BeSiAs₂ (#33) was studied in PBEsol, where its polycrystalline transverse sound velocity equals 3.738 km s⁻¹ and its θD from elastic constants equals 463.3 K. Cu₈Co (#139) (lattice fixed to that of Cu₈Al) was studied in PBEsol, where its lowest ω_opt(Γ) (< 0 if imaginary) equals 143.5 cm⁻¹. Within mTASK, spinel nickel orthogermanate (under biaxial strain of -2% in the (001) plane) is found to have a magnetic moment per atom of 0.57 μB per atom. Sc2SiSe (C2/m) was studied in SG4, where its average volume per atom equals 19.7 A^3/atom. Within HSE06, Zr₂VAl₃ (#166) (+1.2% strain applied along the [0001] axis) is found to have an average volume per atom of 18.0 A^3/atom. Within HISS+SOC, In5AsSb4 (Cm) is found to have a theoretical bandgap energy of 0.37 eV. Mn₂OSe (#43) was studied in r2SCAN, where its magnetic moment per atom equals 0.00 μB per atom. ScSbNi2O6 (R3) was studied in PET-OMat-S (machine-learned potential) (remark: not the ground state; without LO-TO splitting), where its top zone-centre optical mode equals 679 cm⁻¹. In the lab, ScSbNi2O6 (R3) shows a highest zone-centre phonon of 723 cm⁻¹ (polycrystal, unpolarised Raman). Within HSE06, HfTiSi (Fmmm) is found to have a formation enthalpy of -0.73 eV/atom. Within LDA, NbMoRuNi (#2) is found to have an electronic density of states near the Fermi level (within about 0.4 eV) of 0.819 states/eV per atom. Within PET-MAD-S 1.6 (machine-learned potential), NaBeAs (P-6m2) is found to have a second-order elastic constant C44 of 13.90 GPa and a VRH Poisson's ratio of 0.203. Cr₃N₂ (#166) was studied in MS0, where its electronic density of states near the Fermi level (within about 0.2 eV) equals 0.682 states/eV per atom.